Calculated properties

compound	space group	system	method	V/N [Å^3/atom]	measured
3C-gallium phosphide	-	-	LDA	19.6	volume = 20.24 Å³/atom (diffraction)
Nb4ZrN5	R-3m	at 6 GPa	PET-OMat-S (machine-learned potential)	11.0	-